Simulation summary

Formula  Space group  System  Method  Remark  Result  expt.
CuCNS  P63mc  -  PBEsol  -  computed Eg (direct) 2.296 eV  CuCNS (rhombohedral beta-CuCNS, R3m): smallest direct gap = 3.84 eV (film, UV-vis absorption)
BaRuN3  C2/m  -  sX-LDA  -  computed Eg (direct) 0.300 eV  -
lithium orthoantimonate (Li3SbO4)  I4/mmm  -  GW (G₀W₀@r²SCAN)  -  computed Eg (direct) 4.590 eV  -
C10H7I2NO3S  P-1  -  LDA  -  computed Eg (direct) 2.416 eV  -
BaTeF6  C2  -  HSE12s  -  computed Eg (direct) 6.190 eV; median photon energy of the optical transitions 12.02 eV  -
RbAgF6  R-3m  -  ωB97X  -  computed Eg (direct) 8.793 eV  -
defect chalcopyrite mercury gallium selenide  I-4  -  PBE0@PBE  -  computed Eg (direct) 2.409 eV  smallest direct gap = 1.95 eV (thiogallate, 300 K, optical)
C20H24N4O10  P-1  -  r²SCAN+rVV10  -  computed Eg (direct) 1.836 eV  -
In5GaSe6  Cm  -  LDA  -  computed Eg (direct) 0.329 eV  -
In4SiS4  Cc  -  r2SCAN  -  computed Eg (direct) 0.837 eV  -
SbAlCl6  C2/m  -  HSE06+D3  -  computed Eg (direct) 4.613 eV  -
C10H10Br6IN2P  C2/m  at 2 gigapascals  GW (G₀W₀@r²SCAN)  -  computed Eg (direct) 2.483 eV  -
Na2LiBi3ZrS8  C2/m  -  PBEsol  -  computed Eg (direct) 2.039 eV  -
Ba4P2S  Fd-3m  -  PBE0  -  computed Eg (direct) 2.458 eV  -
Cd5S3Te2  Imm2  +0.75% isotropic strain within the (010) plane  HSE06  -  computed Eg (direct) 1.135 eV; strain energy Es 0.576 meV/atom; average in-plane normal stress (+ tensile, − compressive) 0.572 GPa  -
C6F4I2  P21/c  +2% biaxial strain in the (001) plane  r²SCAN+D3(BJ)  -  computed Eg (direct) 3.180 eV  -
Sc2Ge2O5  P-3m1  -  r2SCAN  -  computed Eg (direct) 1.124 eV  -
Bi2Sb4SeTe8  Cm  (001)-plane biaxial strain: +3.6%, cell clamped out of plane  GW (G₀W₀@r²SCAN)  -  computed Eg (direct) 0.578 eV  -
TiSi2-type RuAl2  -  +2.4% uniaxial strain parallel to [010]  AM05  doubtful: the gap is so narrow that the bands may be crossed or inverted  computed Eg (direct) 1.214 eV  -
Zn2SnPbW2O12  P-3  on the lattice of Zn2SnGeW2O12  HSE06  -  computed Eg (direct) 3.363 eV  -
C8H7NTe2  P21  -  vdW-DF2  -  computed Eg (direct) 0.569 eV  -
CaHfSiO5  C2/c  -  SCAN0  -  computed Eg (direct) 7.791 eV  -
MgCdHfO4  Imma  on the lattice of MgZnHfO4  GW (G₀W₀@r²SCAN)  -  computed Eg (direct) 5.006 eV  -
LaYO2Te  I4mm  -1.6% isotropic strain within the (001) plane  PBEsol  -  computed Eg (direct) 2.146 eV  -